DFT results

At the DFT (r2SCAN) level, Ga2Al3P5 in I-4m2 (at 6 GPa) shows a calculated minimum vertical band gap of 1.799 eV. According to DFT (PBE), Zr9Co2As4 in P4/mbm has an a-axis length of 12.36 Å and a c lattice constant of 3.715 Å. At the DFT (PBE) level, NaLiMn4S8 in F-43m, no. 216 shows a largest local magnetic moment (spin contribution) of 2.447 μB. At the DFT (PBE) level, IrCuAl6 in P-6m2, no. 187 (under 1.5 GPa) shows a volumetric change of -1.213 %. According to PBE+D3(BJ), NbMoS4 in P-6m2, no. 187 (remark: without LO-TO splitting) has a highest-frequency Γ mode without LO–TO splitting of 445 cm^-1. At the rev-vdW-DF2 level, SbVS4 in P-6m2, no. 187 shows a D(E) averaged from about 0.2 eV below to about 0.2 eV above E_F of 0.551 states/eV per atom, a spin polarization around the Fermi energy of -27.96 % and a largest local magnetic moment (spin contribution) of 0.737 μB. According to HSE06@PBE, Sr2HfSnO6 in P4/mmm has a calculated energy gap of 4.47 eV. According to optB88-vdW, SnSi2Ge3 in Imm2, no. 44 (under uniaxial strain of -1% in the [001] direction) has an energy relative to the unstrained structure of 0.624 meV/atom and a uniaxial tensile stress (negative in compression) of -0.817 GPa. According to PW91, Ge2SSe in P21/m, no. 11 (under uniaxial strain of -0.8% in the [100] direction) has a calculated minimum vertical band gap of 1.073 eV. Measurements on unstrained Ge2SSe (alloy, Pnma) find a smallest direct gap of 1.38 eV (polarised absorption and photoreflectance). According to DFT (PBEsol), Ni2NH in P-4m2, no. 115 (under 16 GPa) has a volume per atom of 7.5 Å^3/atom. According to DFT (PBEsol), ScBN2 in Cm, no. 8 (biaxially strained by +2.4% in the (100) plane) has an energy relative to the unstrained structure of 13.68 meV/atom and an average in-plane normal stress (+ tensile, − compressive) of 9.333 GPa. At the hybrid DFT (HSE06) level, cubic zirconium dioxide in Fm-3m, no. 225 (under 12 GPa) shows a calculated energy gap of 5.23 eV. In the lab, ZrO2 (cubic fluorite, Fm-3m) at ambient pressure shows a band gap of 5.8 eV (indirect). At the MACE-MPA-0 (machine-learned potential) level, PbCd4SeTe4 in R3m, no. 160 shows a ΔE_f of -0.45 eV atom⁻¹. According to SevenNet-0 (machine-learned potential), Cs4SnGeBr12 in R-3m, no. 166 ([1-100]–[0001] shear strain: +1.12%) has an energy relative to the unstrained structure of 0.034 meV/atom and a shearing stress (τ) of 0.025 GPa. At the rev-vdW-DF2 level, Cd2ZnTe3 in I-4m2 shows a ΔE_f of -0.40 eV atom⁻¹. According to RPBE, PbCd2S3 in Cc, no. 9 (under uniaxial strain of -1.2% in the [010] direction) (remark: doubtful) has a direction-averaged hole mass m_h (harmonic mean) of 1.076 m0.